First-principles data

1. Ca3Pd2Au(110) surface in P4/mmm, No. 123, film 9.9 angstroms in thickness: HSE12 work function 2.94 eV
2. Sc8RuCu2 in C2/m, No. 12: GGA-PBEsol elastic Debye temperature 342.0 K
3. NbSn2PtTe8 in P2/m: HSE06+D3(BJ) calculated band gap 0.00 eV
4. Ta2BSe2 in R-3m, No. 166, free-standing 2D crystal, 2-layer-thick film: r2SCAN+D3(BJ) (remark: doubtful) work function 5.30 eV
5. MgRuGa in Amm2: GGA-PBEsol elastic Debye temperature 413.5 K
6. HfTa4Nb2C7 in P-1, No. 2, neutral H in an interstitial position, 28-atom host supercell: HSE06 hybrid DFT density of states within about 0.4 eV of the Fermi level 0.223 states/eV per atom
7. Ti6PtAu in Pm-3, Pd substituting for Au, 1 in 4: optB88-vdW (remark: doubtful: it includes the strain energy of another functional's geometry) substitution energy -0.02 eV
8. Na3ScF6(001) surface in P2_1/c, No. 14, film 16.2 angstroms in thickness: PET-MAD-S 1.6 (machine-learned potential) surface energy 0.55 J/m2
9. NbS2F2 in P-1, No. 2, free-standing 2D crystal, 1-layer slab: r2SCAN+D3(BJ) cleavage energy 0.29 J/m2
10. 2H delafossite AgAlO2, substitutional Cu impurity at the Ag site, 1 out of 8: GW (G0W0@r2SCAN) calculated widest gap near the Fermi level 2.540 eV, calculated gap between filled and empty levels 2.540 eV [experiment: undoped AgAlO2 (Pna21): band gap 2.95 eV (powder)]
11. ScHfAg in Pnma, (001) surface, 12.1 Å film: HSE06 hybrid DFT calculated band gap 0.00 eV
12. RaCd2P2(11-20) surface in P-3m1, No. 164, film 6.6 angstroms in thickness: BEEF-vdW electron affinity 3.57 eV
13. Rh3Ni2CuAl6 in C2/m: r2SCAN meta-GGA density of states within about 0.4 eV of the Fermi level 0.430 states/eV per atom
14. K2CdSnS4(100) surface in C2, No. 5, film 10.6 angstroms in thickness: GGA-PBEsol calculated band gap 1.88 eV [experiment: bulk K2CdSnS4 (monoclinic): band gap 2.2 eV]
15. Ir3Pt(100) surface in I4/mmm, No. 139, film 7.7 angstroms in thickness: MS0 density of states within about 0.2 eV of the Fermi level 1.367 states/eV per atom
16. AlAs, substitutional Nb impurity at the Al site, 1 out of 27: r2SCAN+D3(BJ)-ATM net spin moment of the cell 2 μB, largest spin moment on one atom 1.306 μB
17. antifluorite Mg2Ge in Fm-3m, No. 225, substitutional Hf impurity at the Mg site, 1 out of 16: SevenNet-l3i5 (machine-learned potential) substitution energy 0.84 eV
18. IrRhZnAl in F-43m, No. 216, substitutional Ni impurity at the Rh site, 1 out of 8: r2SCAN meta-GGA lattice constant a 5.963 Å, mean distance from the doped site to its 8 nearest neighbours 2.571 Å, change in volume per atom -0.572 %
19. MnIn2GeO6 in R3, No. 146, substitutional Ga impurity at the Mn site, 1 out of 4: r2SCAN meta-GGA (remark: doubtful: the moment doesn't fit the electron count, so bands are partly filled on this k-mesh) calculated widest gap near the Fermi level 0.893 eV, calculated gap between filled and empty levels 0.000 eV
20. Hf2TiSe4Te2 in Cm, No. 8, free-standing 2D crystal, 2-layer-thick film: MS-B86bl density of states within about 0.2 eV of the Fermi level 0.224 states/eV per atom
21. Ca4MgSe5 in R-3m, No. 166, neutral Se vacancy (site 3 of 3), 40-atom supercell, referenced to the pure elements: GGA-PBEsol formation energy 4.26 eV
22. TeAsI in P21/m, sheet, 2 layers: HISS+SOC ionization potential 5.92 eV
23. Cs2NaWF6 in Fm-3m, No. 225: SOGGA (remark: doubtful: the average over energy may be far from the value at the Fermi level itself, and can even change the other way) density of states within about 0.4 eV of the Fermi level 0.836 states/eV per atom
24. Ti8Si2C3N3 in P-3m1, No. 164: r2SCAN meta-GGA formation energy -1.31 eV/atom